DFT (PBEsol) run on rhombohedral SrSnH6 [R-3] finished: volume per atom = 11 Å³ per atom
DFT (PBEsol) run on orthorhombic Hf3Zr2ScCoBi2 [Ama2] finished: volume per atom = 21 Å³ per atom
DFT (PBEsol) run on triclinic ordered Fe3Al1.5In0.5Si3 [P1] finished: volume per atom = 12 Å³ per atom
r2SCAN+D3(BJ)-ATM run on orthorhombic Zn2ZrGe2 [Cmcm] finished: volume per atom = 16 Å³ per atom
r2SCAN+D3(BJ) run on orthorhombic K2PdS2 [Immm] finished: volume per atom = 24 Å³ per atom
DFT (PBEsol) run on tetragonal Y5PtS4 [I4/mmm] finished: volume per atom = 21 Å³ per atom
DFT (PBEsol) run on tetragonal ordered InAs0.5Sb0.5 [I-42d] finished: volume per atom = 31 Å³ per atom
DFT (r2SCAN) run on Mo [Im-3m] finished: volume per atom = 16 Å³ per atom; vs experiment: volume 15.57 Å³/atom (diffraction)
DFT (r2SCAN) run on cubic Mg2NH [Fd-3m] finished: volume per atom = 11 Å³ per atom
DFT (PBEsol) run on triclinic MgGaAlS3Se [P1] finished: volume per atom = 22 Å³ per atom
PET-OMat-S (machine-learned potential) run on Y2Pd2Cu3 [C2/m] finished: volume per atom = 18 Å³ per atom
DFT (r2SCAN) run on monoclinic BaAgAlGa2 [C2] finished: volume per atom = 23 Å³ per atom
DFT (r2SCAN) run on trigonal PbCd2STe2 [P3m1] finished: volume per atom = 36 Å³ per atom
DFT (r2SCAN) run on monoclinic Pd2Co2Ni2SiGe2 [Pm] finished: volume per atom = 13 Å³ per atom
DFT (r2SCAN) run on tetragonal HfZrAg [P4/mmm] finished: volume per atom = 21 Å³ per atom
DFT (PBEsol) run on orthorhombic VWGeSi3 [Amm2] finished: volume per atom = 13 Å³ per atom
DFT (PBEsol) run on monoclinic NbMoAl6 [C2/m] finished: volume per atom = 15 Å³ per atom
DFT (r2SCAN) run on AuGa [P63/mmc] finished: volume per atom = 19 Å³ per atom; vs experiment: AuGa (Pnma): volume 17.14 Å³/atom (diffraction)
DFT (PBEsol) run on orthorhombic VMoSi2Ge2 [Aem2] finished: volume per atom = 14 Å³ per atom
EAM (force field) run on cubic FeCoAl2 [Fm-3m] finished: volume per atom = 13 Å³ per atom
SCAN+rVV10 run on trigonal ordered SnTe0.25S1.75 [P3m1] finished: volume per atom = 24 Å³ per atom
DFT (PBEsol) run on orthorhombic TiRu3Al2 [Cmmm] finished: volume per atom = 13 Å³ per atom
hybrid DFT (HSE06) run on rhombohedral LaTlSSe [R3m] finished: volume per atom = 31 Å³ per atom
SOGGA run on orthorhombic Ag5Al [Cmmm] finished: volume per atom = 16 Å³ per atom